DFT results

cubic Pd₂CoFe in Fm3̄m | GGA-PBEsol | density of states within about 0.2 eV of the Fermi energy: 1.571 states/eV per atom | avg. Fermi velocity v_F: 2.157 10⁵ m/s | spin polarization ratio near the Fermi energy: -87.15 % | maximum local spin moment: 3.067 Bohr magnetons
cubic Fe in Fm3̄m | GGA-PBEsol (remark: doubtful) | incompressibility: 320 GPa [experimental value: Fe (α, Im-3m): bulk modulus = 172 GPa (293 K)]
tetragonal Mn₂CsP₂ in I4/mmm, spins alternating (100) planes | LDA | magnetization M: 0.00 μB/atom
cubic Fe₂MgO₄ in Fd3̄m | CHGNet 0.3.0 (machine-learned potential) (remark: not the ground state) | incompressibility: 109 GPa [experimental value: bulk modulus = 170.5 GPa (spinel, 300 K, powder XRD equation of state)]
orthorhombic Zr₃HfO₈ in C222 | mBJ (remark: doubtful) | direction-averaged hole mass m_h (harmonic mean): 2.741 mₑ
BaCaHfTiO6 in I-4, -4.5% biaxial strain in the (001) plane | HSE | calculated bandgap energy: 4.80 eV
orthorhombic CuGeO₂ in Cmc2₁, -1% biaxial strain in the (001) plane | PBE+D3 | calculated bandgap energy: 0.00 eV
RuCu4Al7 in Pmmm | r²SCAN | density of states within about 0.4 eV of the Fermi energy: 0.358 states/eV per atom
monoclinic ReMo₃S₈ in Pm, +1.6% biaxial strain in the (001) plane | rSCAN | density of states within about 0.4 eV of the Fermi energy: 0.246 states/eV per atom
rhombohedral AlInSe₃ in R3c | GGA-PBE | volume per atom: 23.6 Å3/atom
trigonal CdGe₂SnTe₅ in P3m1, on the lattice of ZnGe2SnTe5 | LDA | density of states within about 0.2 eV of the Fermi energy: 0.566 states/eV per atom
trigonal TiO₂ in P3₂21, +0.8% uniaxial strain along [1-100] | GGA-PBEsol | calculated bandgap energy: 3.38 eV [experimental value: unstrained TiO2 (I41/amd): band gap = 3.17 eV (powder, 295 K, diffuse reflectance)]